Calculations on Cu2ZnSnS4 in I-4 (+2.4% biaxial strain in the (001) plane) with r2SCAN yield a strain along the (001) plane normal of -3.009 %. With r2SCAN, we obtain for Zn₃In₂Te₂ in R-3m a crystallographic density Dx of 7.178 g cm⁻³, an average nearest-neighbour interatomic distance of 2.928 Å, an a-axis lattice constant of 5.657 Å, a lattice parameter c of 17.05 Å and a Zn-site bond length averaged over the 10 nearest neighbours of 2.943 Å. With r2SCAN, we obtain for ordered Ge₀.₆₂₅Si₀.₃₇₅ in Amm2 a mean atomic volume of 21.7 Å^3/atom. Calculations on KGeSb in R3m with PBEsol+D3(BJ) (remark: doubtful: it includes the strain energy of another functional's geometry) yield an enthalpy of formation of -0.25 eV/atom. Calculations on Ga₃Al₂P₃As₂ in R3m with r2SCAN (remark: without LO-TO splitting) yield a highest-frequency Γ mode without LO–TO splitting of 454 cm-1. With LDA, we obtain for ThCr2Si2-type SrRh₂As₂ an average DOS within approximately ±0.2 eV of the Fermi level of 0.647 states/eV per atom. With LDA, we obtain for CsClF in I4/mmm a mean atomic volume of 25.8 Å^3/atom. Calculations on Al₃P₂As in Pmn2₁ with LDA yield a mean atomic volume of 20.8 Å^3/atom. Calculations on BaHgAsH in P4/nmm (-0.5% isotropic strain within the (001) plane) with HSE06 (remark: doubtful: it relaxed to a cell whose proportions differ from the given one's by over 8%; without LO-TO splitting) yield a highest-frequency Γ mode without LO–TO splitting of 770 cm-1. With MACE-MPA-0 (machine-learned potential), we obtain for V₂RuNiSn₂ in I-42d (remark: without LO-TO splitting) a highest-frequency Γ mode without LO–TO splitting of 252 cm-1. With PBEsol, we obtain for Ti₃Co₂Cu in P-3m1 (remark: without LO-TO splitting) a highest-frequency Γ mode without LO–TO splitting of 287 cm-1. Calculations on Ni₂PtTe₆ in R-3 with r2SCAN yield an average DOS within approximately ±0.4 eV of the Fermi level of 0.473 states/eV per atom, a G_VRH of 21.67 GPa, a Young's modulus (Voigt–Reuss–Hill average) of 55.93 GPa, a highest Γ-point phonon frequency of the simulation cell of 220.6 cm-1, a mixing energy relative to PtTe₂ and NiTe₂ in the P-3m1 structure of 3.988 meV atom⁻¹ and a Poisson's ratio (Hill) of 0.291. Calculations on BeMg₃S₄ in I-42m with HSE06 yield a lowest zone-centre optic mode frequency (negative when imaginary) of 140.4 cm-1. Calculations on SrNiGe2 in R-3m with r2SCAN+rVV10 yield an average DOS within approximately ±0.2 eV of the Fermi level of 0.309 states/eV per atom and a Fermi-surface average of vF of 6.984 10⁵ m/s. Calculations on Sr2Au3Ge in R-3m (-1.5% biaxial strain in the (0001) plane) with MACE-MPA-0 (machine-learned potential) yield an E_strained − E_unstrained of 2.077 meV atom⁻¹ and an average in-plane stress (tensile positive) of -0.956 GPa. With r2SCAN, we obtain for V2Fe in Fmmm (remark: doubtful; without LO-TO splitting) a highest-frequency Γ mode without LO–TO splitting of 284 cm-1. With PBEsol, we obtain for WCoPtNi in P-1 (remark: doubtful: it relaxed to a cell whose proportions differ from the given one's by over 8%) an average DOS within approximately ±0.4 eV of the Fermi level of 1.167 states/eV per atom and a highest Γ-point phonon frequency of the simulation cell of 244.3 cm-1. With PBEsol+SOC, we obtain for YCo₂Zn in R3m an average DOS within approximately ±0.2 eV of the Fermi level of 1.031 states/eV per atom, a maximum spin magnetic moment on a single atom of 1.212 μ_B and a magnitude of the largest atomic orbital magnetic moment of 0.064 μ_B. Experimentally, Fe3Se4 (C2/m) has a saturation moment per atom of 0.09857 μB (experimental value quoted from Adachi 1961). With PBEsol+SOC, we obtain for Fe₃Se₄ in Fd-3m (remark: not the ground state) a magnetization M of 0.53 μB/atom. With HSE06, we obtain for Hf₂Ru in P4/mmm an average DOS within approximately ±0.2 eV of the Fermi level of 0.595 states/eV per atom. Calculations on Sr₂Bi₂O₇ in Imma (uniaxial [001] strain of -2.4%) with HSE06 yield a calculated minimum direct energy gap of 2.018 eV, an E_strained − E_unstrained of 4.735 meV atom⁻¹ and a uniaxial stress (+ tensile, − compressive) of -4.237 GPa. Calculations on thortveitite-type Sc₂Si₂O₇ (uniaxial [001] strain of +1%) with r2SCAN+D3(BJ)-ATM yield a calculated minimum direct energy gap of 5.147 eV. Calculations on MgZn₂S₂Se in I-4m2 with TASK yield an orientationally averaged effective hole mass (harmonic average) of 0.564 m0. With PBEsol, we obtain for AlPS4 in I-4 an orientationally averaged effective hole mass (harmonic average) of 0.874 m0, a G_VRH of 16.35 GPa, a Young's modulus (Voigt–Reuss–Hill average) of 40.21 GPa, an elastic constant C11 of 46.30 GPa and an elastic constant C12 of 1.49 GPa.